DFT results

compound  space group  system  method  volume [Å³/atom]  lab value
FeF2 (iron(II) fluoride)  P42/mnm, no. 136  -  PBE+U  12.6  volume 12.17 Å³/atom (diffraction)
In8P3As5  Pm, no. 6  ordering with Pm symmetry, 46% of pairs unlike  MACE-MPA-0 (machine-learned potential)  28.5  -
HfSnSe2Te2  Pm, no. 6  biaxially strained by -2.4% in the (100) plane  rev-vdW-DF2  28.5  -
Mg2TiSiO6  R3, no. 146  -  rigid-ion Morse (force field)  9.9  -
MgZnNI  R3m, no. 160  8 GPa  MACE-MPA-0 (machine-learned potential)  15.9  -
c-boron nitride  -  +1.5% uniaxial strain parallel to [111]  DFT (LDA)  5.8  unstrained BN (F-43m): volume 5.91 Å³/atom (diffraction)
Na3In2Cl5  C2/m  -  AM05  26.8  -
CdPtAs2  R3m, no. 160  -  PET-MAD-S 1.6 (machine-learned potential)  24.4  -
InAlN2  Cm, no. 8  biaxially strained by +2.4% in the (100) plane  PET-OMAD-S (machine-learned potential)  13.2  -
MoFeB  Fmmm, no. 69  -  SevenNet-0 (machine-learned potential)  10.9  -
AgCu2Au  P3m1, no. 156  biaxially strained by -2.4% in the (10-10) plane  EAM (force field)  14.5  -
Ga2Al4AsPSb4  P3m1  -0.8% biaxial strain in the (0001) plane  DFT-PBE  27.0  -